DFT-PBEsol predicts that Ba3Se2Te [P-3m1, no. 164] has an enthalpy of formation of -1.97 eV/atom.
MS2 predicts that Mg2NiZn [Fm-3m, no. 225] has an enthalpy of formation of -0.05 eV/atom.
DFT-HSE06 predicts that Cs2SnCl4I2 [I4/mmm, no. 139] has an enthalpy of formation of -1.45 eV/atom.
DFT-r2SCAN predicts that Ba2CuSeO6 [Fm-3m, no. 225] has an enthalpy of formation of -1.76 eV/atom.
DFT (LDA) predicts that Sr2TeCl2 [P-3m1, no. 164] has an enthalpy of formation of -2.56 eV/atom.
DFT (LDA) predicts that Si4GeSn3 [Cmm2] has an enthalpy of formation of 0.12 eV/atom.
DFT-PBEsol predicts that HfNi2As2 [P-3m1, no. 164] has an enthalpy of formation of -0.60 eV/atom.
MACE-MPA-0 (machine-learned potential) predicts that TiW3 [P2/m] has an enthalpy of formation of -0.08 eV/atom.
DFT-PBEsol gives Mo6PtAg [Pm-3, no. 200] an enthalpy of formation of 0.11 eV/atom.
MS-PBEl predicts that Ru2RhAl3 [P4/mmm] has an enthalpy of formation of -0.89 eV/atom.
PET-MAD-S 1.6 (machine-learned potential) predicts that Cu2CdI4 [I-42m, no. 121] has an enthalpy of formation of -0.55 eV/atom.
DFT-PBEsol predicts that cubic BaSi2 has an enthalpy of formation of -0.43 eV/atom. Experiment gives BaSi2 (Pnma) a formation enthalpy of -140 kJ/mol (powder, Knudsen effusion vapour pressures).